compound, space group, system, method, remark, result, measured
Pb2 Se3 Zn1, I4/mmm, -, PBE, -, density 7.243 g/cm³; mean distance to the nearest neighbour 2.664 Å; lattice constant a 4.327 Å; lattice constant c 17.55 Å; mean distance from the Se site to its first shell of neighbours 2.862 Å, -
Nb1 Si4 Ta5 Zr2, Cmm2, -, r2SCAN, -, density 10.67 g/cm³; mean distance to the nearest neighbour 2.635 Å; lattice constant a 5.123 Å; lattice constant b 8.935 Å; lattice constant c 8.790 Å; mean distance from the Nb site to its 15 nearest neighbours 3.062 Å, -
Al4 P1 Sb3, P-43m, -, PBE, -, density 3.789 g/cm³; mean distance to the nearest neighbour 2.541 Å; lattice constant a 6.045 Å; mean distance from the Al site to its 4 nearest neighbours 2.621 Å, -
cubic ZrC, -, -, PBE, -, density 6.600 g/cm³; mean distance to the nearest neighbour 2.351 Å; lattice constant a 4.701 Å; mean distance from the Zr site to its 6 nearest neighbours 2.351 Å, "density 6.63 g/cm³ (298 K), a = 4.696 Å (cubic, 298 K)"
As1 Os1 Ti1, P31m, -, PBEsol, -, density 11.59 g/cm³; mean distance to the nearest neighbour 2.525 Å; lattice constant a 6.393 Å; mean distance from the As site to its 9 nearest neighbours 2.592 Å, -
Al1 Ga1 In2 N4, P3m1, "P3m1 ordering, 30% unlike pairs", PBEsol, -, density 6.035 g/cm³; mean distance to the nearest neighbour 1.983 Å; lattice constant a 3.333 Å; lattice constant c 21.88 Å, -
Co7 Ge6 Hf4, Im-3m, ε_biax = -2.4% in the (110) plane, PBEsol, -, density 11.53 g/cm³; mean distance to the nearest neighbour 2.436 Å; shortest distance from Co to its first shell of neighbours 2.348 Å; longest distance from Co to its first shell of neighbours 2.445 Å; strain normal to the (110) plane 1.662 %, -
Cd1 Ge2 O4 Pt1, Cm, -, rev-vdW-DF2, -, density 8.008 g/cm³; mean distance to the nearest neighbour 1.971 Å; lattice constant a 5.136 Å; lattice constant b 4.245 Å; lattice constant c 9.832 Å; β of the conventional cell 90.71 °, -
Ag2 In1 O5 Sb1, P4mm, -, r2SCAN, -, density 6.814 g/cm³; mean distance to the nearest neighbour 2.129 Å; lattice constant a 3.980 Å; lattice constant c 8.190 Å; mean distance from the Sb site to its first shell of neighbours 1.893 Å, -
N1 Si1 V1 W1, Pmm2, -, PBE, doubtful, density 9.345 g/cm³; mean distance to the nearest neighbour 2.213 Å; lattice constant a 2.756 Å; lattice constant b 2.880 Å; lattice constant c 6.199 Å; mean distance from the V site to its 2 nearest neighbours 2.071 Å, -
Ge3 P4, Fd-3m, -, PBE, -, density 4.088 g/cm³; mean distance to the nearest neighbour 2.432 Å; lattice constant a 10.36 Å; mean distance from the P site to its 4 nearest neighbours 2.475 Å, -
Cd1 Se6 Si1 W6, P-6, -, PBE, -, density 10.11 g/cm³; mean distance to the nearest neighbour 2.686 Å; lattice constant a 8.409 Å; lattice constant c 4.607 Å; mean distance from the Si site to its 12 nearest neighbours 3.244 Å, -
Al1 Co1 Mn1 Ni1, P4mm, -, PBEsol, -, density 7.191 g/cm³; mean distance to the nearest neighbour 2.456 Å; lattice constant a 2.880 Å; lattice constant c 5.554 Å; mean distance from the Mn site to its 14 nearest neighbours 2.625 Å, -
Al1 B5 P6, Amm2, -, PBE+D3(BJ), -, density 2.243 g/cm³; mean distance to the nearest neighbour 1.883 Å; lattice constant a 6.880 Å; lattice constant b 3.285 Å; lattice constant c 17.48 Å; mean distance from the P site to its first shell of neighbours 1.880 Å, -
Al5 O8 Zn1, F-43m, -, PBEsol, -, density 4.041 g/cm³; mean distance to the nearest neighbour 1.910 Å; lattice constant a 8.141 Å; mean distance from the Al site to its first shell of neighbours 1.934 Å, -
In4 N6 Sc1 Y1, Cm, -, r2SCAN, -, density 5.924 g/cm³; mean distance to the nearest neighbour 2.145 Å; lattice constant a 6.231 Å; lattice constant b 10.78 Å; lattice constant c 5.650 Å; β of the conventional cell 90.12 °, -
cubic spinel ZnIn2S4, -, -, PBEsol, -, density 4.741 g/cm³; mean distance to the nearest neighbour 2.432 Å; lattice constant a 10.59 Å; mean distance from the In site to its 6 nearest neighbours 2.606 Å, "density 4.74 g/cm³ (spinel, prepared at 40 kbar and 670 K, quenched), a = 10.622 Å"
F1 H1 In1, F-43m, -, PBE, -, density 5.090 g/cm³; mean distance to the nearest neighbour 2.426 Å; lattice constant a 5.603 Å; mean distance from the In site to its 8 nearest neighbours 2.426 Å, -
In1 Mo4 Se8, F-43m, -, PBEsol, -, density 6.968 g/cm³; mean distance to the nearest neighbour 2.489 Å; lattice constant a 10.25 Å; mean distance from the In site to its 4 nearest neighbours 2.528 Å, -
FeNi, R-3m, -, PBEsol, -, density 8.855 g/cm³; mean distance to the nearest neighbour 2.469 Å; lattice constant a 2.469 Å; lattice constant c 12.21 Å; shortest distance from Ni to another atom 2.469 Å, "FeNi (tetrataenite, P4/mmm): density 8.275 g/cm³ (calculated from cell)"
MnSe2, Pa-3, +1% biaxial strain in the (001) plane, PBEsol, not the ground state, density 7.147 g/cm³; mean distance to the nearest neighbour 2.401 Å; shortest distance from Se to its first shell of neighbours 2.401 Å; longest distance from Se to its first shell of neighbours 2.579 Å; strain normal to the (001) plane -0.323 %, -
B2 P3 Sc1, Cmcm, -, rev-vdW-DF2, -, density 2.937 g/cm³; mean distance to the nearest neighbour 2.004 Å; lattice constant a 3.278 Å; lattice constant b 20.73 Å; lattice constant c 5.308 Å; mean distance from the Sc site to its 3 nearest neighbours 2.579 Å, -
C1 Cu2 O1 V6, P4/mmm, -, PBE, -, density 6.304 g/cm³; mean distance to the nearest neighbour 2.125 Å; lattice constant a 3.932 Å; lattice constant c 7.847 Å; mean distance from the V site to its 2 nearest neighbours 1.965 Å, -
Ba2 O6 Ru1 Ti1, P4/mmm, -, PBEsol, -, density 6.926 g/cm³; mean distance to the nearest neighbour 2.137 Å; lattice constant a 3.953 Å; lattice constant c 7.971 Å; mean distance from the Ti site to its 6 nearest neighbours 1.973 Å, -